{"compound": "Pt2BPS2", "space_group": "P21, #4", "method": "HSE", "volume per atom [Å³/atom]": 14.4}
{"compound": "La2Cu4O7", "space_group": "C2/m, #12", "method": "r2SCAN+rVV10", "volume per atom [Å³/atom]": 13.8}
{"compound": "K2Sn2S5", "space_group": "C2/c, #15", "method": "GGA-PBE", "volume per atom [Å³/atom]": 27.9}
{"compound": "Li4ZnP2", "space_group": "R3m, #160", "method": "LAK", "volume per atom [Å³/atom]": 14.3}
{"compound": "Ti2CAs", "space_group": "P63/mmc, #194", "method": "r²SCAN", "volume per atom [Å³/atom]": 13.3}
{"compound": "CoNiGa2Ge", "space_group": "P3m1", "method": "r²SCAN", "volume per atom [Å³/atom]": 13.4}
{"compound": "KSc2F7", "space_group": "I4/mmm, #139", "method": "r²SCAN", "volume per atom [Å³/atom]": 12.9}
{"compound": "Na3Ca2Ac3S8", "space_group": "R-3m, #166", "method": "r²SCAN", "volume per atom [Å³/atom]": 26.4}
{"compound": "BiRhTe", "space_group": "Pca21, #29", "method": "GGA-PBE", "volume per atom [Å³/atom]": 24.0}
{"compound": "TlFeO2", "space_group": "R-3c, #167", "method": "r²SCAN", "volume per atom [Å³/atom]": 16.0}
{"compound": "PHF2", "space_group": "P-1", "method": "r2SCAN+D4", "volume per atom [Å³/atom]": 13.7}
{"compound": "SrSn3O4", "space_group": "P-62c, #190", "method": "r²SCAN", "volume per atom [Å³/atom]": 18.2}
{"compound": "Pb2EuSbO6", "space_group": "R-3, #148", "method": "r²SCAN", "volume per atom [Å³/atom]": 14.8}
{"compound": "TiRhZnAl", "space_group": "F-43m", "method": "r2SCANh", "volume per atom [Å³/atom]": 14.2}
{"compound": "BaZn2Sb2", "space_group": "Pnma, #62", "method": "GGA-PBE", "volume per atom [Å³/atom]": 28.5}
{"compound": "Ni3ZnB2", "space_group": "C2/m", "method": "r²SCAN", "volume per atom [Å³/atom]": 9.2, "experiment": "volume 9.49 Å³/atom (293 K, diffraction)"}
{"compound": "KCrI2F2", "space_group": "P-62m, #189", "method": "r2SCAN+U", "volume per atom [Å³/atom]": 26.6}
{"compound": "CsNa2BP2", "space_group": "R-3m, #166", "method": "r2SCAN+rVV10", "volume per atom [Å³/atom]": 28.0}
{"compound": "BaMnO(PO4)", "space_group": "C2/m, #12", "method": "r2SCAN+U", "volume per atom [Å³/atom]": 14.7}
{"compound": "K2HgBr4", "space_group": "Fd-3m, #227", "method": "r²SCAN", "volume per atom [Å³/atom]": 37.6}
{"compound": "ZrNiGe", "space_group": "Pnma, #62", "method": "GGA-PBE", "volume per atom [Å³/atom]": 15.8}
{"compound": "Na2CrO4", "space_group": "I-4, #82", "method": "r²SCAN", "volume per atom [Å³/atom]": 15.2, "experiment": "Na2CrO4 (Cmcm): volume 13.84 Å³/atom (diffraction)"}
{"compound": "NbNiB", "space_group": "Pnma, #62", "method": "r²SCAN", "volume per atom [Å³/atom]": 10.9, "experiment": "NbNiB (Cmcm): volume 11.41 Å³/atom (diffraction)"}
{"compound": "CsBa2GdSe4", "space_group": "Cmcm, #63", "method": "r2SCAN+rVV10", "volume per atom [Å³/atom]": 35.9}
{"compound": "MgIrO3", "space_group": "R-3, #148", "method": "r²SCAN", "volume per atom [Å³/atom]": 10.6}
{"compound": "KBS2O8", "space_group": "P-4, #81", "method": "r²SCAN", "volume per atom [Å³/atom]": 13.5}
{"compound": "SnSe", "space_group": "P63mc, #186", "method": "r²SCAN", "volume per atom [Å³/atom]": 32.0, "experiment": "SnSe (Fm-3m): volume 27.27 Å³/atom (diffraction)"}
{"compound": "CsMnO4", "space_group": "Pnma", "method": "r²SCAN", "volume per atom [Å³/atom]": 19.1, "experiment": "volume 19.32 Å³/atom (diffraction)"}
{"compound": "NaTcO(PO4)", "space_group": "Pna21", "method": "r²SCAN", "volume per atom [Å³/atom]": 12.3}
{"compound": "SeO2", "space_group": "Pbcm, #57", "method": "r2SCAN+rVV10", "volume per atom [Å³/atom]": 13.9, "experiment": "SeO2 (P42/mbc): volume 14.75 Å³/atom (286 K, diffraction)"}
{"compound": "Lu(OH)Cl2", "space_group": "C2/m", "method": "r2SCAN+D4", "volume per atom [Å³/atom]": 21.5}
{"compound": "Co5B2P", "space_group": "I4/mcm, #140", "method": "GGA-PBE", "volume per atom [Å³/atom]": 9.2}